Calculated properties

Formula	Space group	Theory	V/N [Å³/atom]	lab value
Ag<sub>2</sub>GeO<sub>3</sub>	I4/m	r²SCAN	17	-
Si<sub>2</sub>HCl	P3m1	r²SCAN	22	-
AlScY	Pnma	r²SCAN	24	-
BiNiNa	Pnma	r²SCAN	21	-
Rh<sub>2</sub>CaO<sub>4</sub>	Cmcm	GGA-PBEsol	11	Rh2CaO4 (Pnma): volume = 10.48 Å³/atom (diffraction)
Zr<sub>11</sub>N<sub>12</sub>	P-31m	r²SCAN	13	-
ZrHfO<sub>4</sub>	I4<sub>1</sub>/a	r²SCAN	11	-
Na<sub>2</sub>B<sub>7</sub>C<sub>2</sub>N<sub>4</sub>H<sub>3</sub>	Pm	HSE	10	-
Al<sub>2</sub>Fe<sub>3</sub>Nb<sub>3</sub>	R-3m	r²SCAN	15	-
Ir<sub>2</sub>CaSi<sub>2</sub>	Pnma	r²SCAN	18	-
Pd<sub>2</sub>MgLi<sub>2</sub>	R-3m	r²SCAN	15	-
Rb2TiO3	Cmcm	r²SCAN	21	-